Calculated properties

1. W2MoSiGe5 [#5]: PW91 formation energy 0.04 eV/atom
2. layered Li2MnO3 [C2/m], neutral Li vacancy (site 1 of 3), 36-atom cell: r²SCAN calculated widest gap near the Fermi level 2.492 eV, calculated gap between filled and empty levels 0.000 eV [expt.: undoped Li2MnO3 (C2/m): band gap 2.17 eV (powder, diffuse reflectance)]
3. NaAlI4 (sodium tetraiodoaluminate) [#62]: HSE06@PBE calculated widest gap near the Fermi level 4.480 eV, calculated gap between filled and empty levels 4.480 eV
4. rock salt yttrium nitride (110) surface, film thickness 6.9 Å: GGA-PBEsol mean distance to the nearest neighbour 2.219 Å, distance between the film's outermost nuclei 4.944 Å, shortest distance between two atoms 2.212 Å
5. columbite titanium dioxide (100) surface, film thickness 6.9 Å: GGA-PBE surface energy 1.06 J/m2 [expt.: TiO2 (rutile, P42/mnm): mean surface energy 2.2 J/m² (anhydrous surface)]
6. 9R-zinc sulfide (11-20) surface, film thickness 3.8 Å: DFT-LDA ionization potential 6.22 eV [expt.: ZnS (phase not stated): ionisation energy 7.5 eV (photothreshold)]
7. CrCoCu [Imm2], (110) surface, 10.1 Å film: GGA-PBE (remark: doubtful) density of states within about 0.2 eV of the Fermi level 1.062 states/eV per atom
8. zinc-blende CdTe [F-43m]: PBE+D3(BJ) calculated band gap 0.78 eV [expt.: band gap 1.56 eV (bulk)]
9. tiemannite (mercury selenide), (110) face, film thickness 4.4 Å: GGA-PBE ionization potential 5.40 eV [expt.: HgSe (F-43m): ionisation energy 5.8 eV (photoelectric threshold)]
10. TiNbInC [#187]: PET-OMat-S (machine-learned potential) volume 15.6 Å³/atom
11. cubic nickel oxide: SevenNet-l3i5 (machine-learned potential) volume 9.4 Å³/atom [expt.: volume 9.11 Å³/atom (diffraction)]
12. LiFeAs (lithium iron arsenide) [#129], (100) face, film thickness 3.8 Å: GGA-PBE magnetic moment 0.77 μB/atom